Calculated properties

compound	symmetry	case	observed	method	remark	result
GaAl3Sb2As2	Amm2	neutral Sb interstitial, 32-atom cell	-	PBEsol	-	largest shift of a host atom 2.010 Å
(001)-oriented ordered Hf0.5Zr0.5O2 surface	No. 14	8.0 Å film	-	revTPSS	doubtful: it includes the strain energy of another functional's geometry	surface energy 1.48 J/m2
Al3BN4	No. 8	-	-	PBE+D3(BJ)	-	calculated band gap 4.04 eV
Ti3NbSi4	No. 47	-	-	PBE	-	density of states within about 0.4 eV of the Fermi level 0.611 states/eV per atom
α-cristobalite SiO2	P41212	Ge substituting for Si, 1 in 8	undoped SiO2 (amorphous, fused silica): band gap = 9.0 eV (298 K)	LDA	-	calculated widest gap near the Fermi level 4.814 eV; calculated gap between filled and empty levels 4.814 eV
PbSnCl4	No. 166	-	-	PBE	-	volume 28.7 Å³/atom
BaZnOS	No. 63	La substituting for Ba, 1 in 8	-	r2SCAN	-	substitution energy 0.77 eV
BiSbTe3	R3m	sheet, 1 layer	-	PBE0@PBE	doubtful	ionization energy 5.56 eV
ordered W0.5Mo0.5Se0.75Te1.25	No. 156	neutral Te vacancy defect (site 5 of 5), 36-atom cell, from the pure elements	-	r2SCAN	doubtful: it includes the strain energy of another functional's geometry	formation energy 2.21 eV
(010)-oriented TiMoAl6 surface	No. 12	9.5 Å film	-	r²SCAN+D3(BJ)-ATM	-	work function 4.40 eV
(10-10)-oriented L11 PtCu surface	No. 166	4.7 Å film	-	PBE	-	mean distance to the nearest neighbour 2.553 Å; distance between the film's outermost nuclei 3.729 Å; shortest distance between two atoms 2.500 Å
ordered AlP0.5As0.25Sb0.25	No. 160	-	-	PET-MAD-S 1.6 (machine-learned potential)	without LO-TO splitting	highest zone-center phonon frequency 435 cm-1
Ti2CN	P-3m1	neutral Ti vacancy (next to 3 C and 3 N), 48-atom cell	-	PBEsol	-	mean outward shift of the defect site's first shell of neighbours 0.064 Å; largest shift of a host atom 0.102 Å
ZrSiO4	I-4m2	(100) surface, 7.4 Å film	-	r2SCAN	doubtful: it includes the strain energy of another functional's geometry	surface energy 0.77 J/m2
orthorhombic PtSi	-	Al substituting for Si, 6.25% Al	-	LAK	-	density of states within about 0.4 eV of the Fermi level 0.217 states/eV per atom
Ba2LaNbO6	C2/m	neutral O vacancy (3-fold site), 30-atom cell	-	WC	doubtful: the moment doesn't fit the electron count, so bands are partly filled on this k-mesh	calculated widest gap near the Fermi level 2.413 eV; calculated gap between filled and empty levels 0.000 eV
Au	Fm-3m	-	longitudinal speed of sound = 3240 m/s (293 K, hard-drawn), transverse speed of sound = 1.2 km/s (polycrystal, 295 K), Debye temperature = 170 K (3-layer polytype, calorimetric, Debye curve fitted where Cm = half of 3R)	PET-OMat-S (machine-learned potential)	-	longitudinal speed of sound in a polycrystal 2.722 km/s; transverse speed of sound in a polycrystal 0.389 km/s; elastic Debye temperature 50.62 K
FeNi	No. 221	-	Fe0.5Ni0.5 (alloy, Fm-3m): saturation moment per atom = 1.65 μB (magnetisation)	PBEsol	-	net magnetic moment 1.71 μB/atom
ZrCoBi	F-43m	neutral Bi-on-Co antisite, 24-atom cell, from the pure elements	-	PBEsol	-	formation energy 7.03 eV
RuRhCo2	P4/mmm	(110) surface, 7.4 Å film	-	PBE	-	net magnetic moment 0.80 μB/atom
ferroelectric orthorhombic HfO2	-	-	HfO2 (phase not stated): band gap = 5.5 eV (approximate)	rev-vdW-DF2	-	calculated band gap 4.37 eV
Ni	Fm-3m	(001) surface, 5.3 Å film	-	PBE	-	mean distance to the nearest neighbour 2.452 Å; distance between the film's outermost nuclei 3.415 Å; shortest distance between two atoms 2.452 Å
(10-10)-oriented BiPd surface	No. 194	11.2 Å film	-	PBE	-	density of states within about 0.2 eV of the Fermi level 0.690 states/eV per atom
InGa5P3SbAs2	No. 6	-	-	MS2	doubtful: it includes the strain energy of another functional's geometry	formation energy -0.28 eV/atom